Computed values

PtPdCu$_2$ (C2/m), (010) slab, 5.5 Å film / DFT (PBE) (remark: doubtful) / near-Fermi-level density of states (DOS, window half-width ≈ 0.2 eV) 0.738 states/eV per atom
Zr$_2$Si$_2$SO$_7$ (Cm) / r2SCAN meta-GGA / average volume per atom 12 A^3/atom
WFeGa2Ge2 (P-4m2) / DFT-LDA / average volume per atom 15 A^3/atom
SnO2 (I4/m) / DFT (PBEsol) / a 10.69 Å / c lattice constant 3.202 Å
CdCl2 (R-3m), sheet, 1 layer / HSE06@PBE / electron affinity (EA) 3.7 eV
WMoSe$_4$ (Pmmn), 2D slab, 5 layers / HSE06@PBE / electron affinity (EA) 3.7 eV
β-gallium oxide / DFT (PBE) / a 12.45 Å / unit-cell edge length b 3.085 Å / c lattice constant 5.878 Å / D$_{calc}$ 5.676 g cm⁻³ / average nearest-neighbor distance 1.889 Å / angle β between the conventional lattice vectors a and c 103.7 degrees; vs experiment: a = 4.982, c = 13.433 Å (298 K, on the paper's own axes), density = 5.88 g/cm³ (beta)
HfTaSi (Pnma) / DFT (PBEsol) / formation energy from the elements -0.7 eV atom⁻¹
silica, thin (0001)-oriented layer, about 7 Å thick / DFT (PBEsol) / electron affinity (EA) 5.0 eV
FeB-type hafnium monosilicide, (100) slab, 6.8 Å film / r2SCAN meta-GGA / near-Fermi-level density of states (DOS, window half-width ≈ 0.2 eV) 0.400 states/eV per atom
black zinc diphosphide / HSE06@PBE / calculated band gap E$_g$ 1.5 eV; vs experiment: band gap = 1.6 eV (beta, monoclinic, exciton optical spectroscopy)
VTiSi$_4$ (C2/m) / PET-MAD-S 1.6 (machine-learned potential) / bulk elastic modulus 144 GPa
C14 HfAl$_2$ (P6$_3$/mmc), (10$\bar{1}$0) slab, 4.5 Å film / DFT (PBEsol) / near-Fermi-level density of states (DOS, window half-width ≈ 0.2 eV) 0.804 states/eV per atom
MnCoPb (P6$_3$/mmc), (11$\bar{2}$0) slab, 9.0 Å film / PET-OMat-S (machine-learned potential) / surface energy 0.3 J/m2
tetradymite-type Sb$_2$SeTe$_2$ (R$\bar{3}$m), 2D slab, 2 layers / DFT-LDA / cleavage energy 0.3 J/m2
Sn3SiC4 (P-43m) / DFT (PBEsol) / D$_{calc}$ 6.261 g cm⁻³ / average nearest-neighbor distance 2.018 Å / a 4.858 Å / mean bond length at the Si site for 4-fold coordination 1.928 Å / mean bond length at the Sn site for 4-fold coordination 2.168 Å
GeCrTe$_3$ (R$\bar{3}$), neutral V$_{Cr}$, 30-atom cell, from the pure elements / PET-OMat-S (machine-learned potential) (remark: doubtful: it includes the strain energy of another functional's geometry) / E$_{form}$ 1.9 eV
Al3P2As (Pmn21) / r²SCAN+D3(BJ) / hole effective mass (harmonic mean over directions) 0.411 m_0
Hf$_2$ZrS$_5$Te (P3m1), neutral V$_{Te}$, 36-atom cell, from the pure elements / DFT-LDA (remark: doubtful: it includes the strain energy of another functional's geometry) / E$_{form}$ 2.9 eV
zinc tungstate (P2/c), (010) slab, 11.4 Å film / DFT (PBEsol) / surface energy 0.4 J/m2
W2SSe3 (P3m1), Bi substituting for S, 1 in 4 / PBE+D3(BJ) (remark: doubtful: the moment doesn't fit the electron count, so bands are partly filled on this k-mesh) / total spin moment per cell 0.593 μB / max. atomic spin moment m$_s$ 0.093 μB
SrPbCl$_4$ (R$\bar{3}$m), (11$\bar{2}$0) slab, 7.5 Å film / PET-OMAD-S (machine-learned potential) / surface energy 0.3 J/m2
chalcopyrite beryllium silicon nitride, neutral H$_{i}$, 32-atom cell, from the pure elements / SevenNet-l3i5 (machine-learned potential) / E$_{form}$ 1.4 eV
CoCuSn2 (P-3m1), (11-20) surface, 4.0 Å film / DFT (PBEsol) / work function 4.5 eV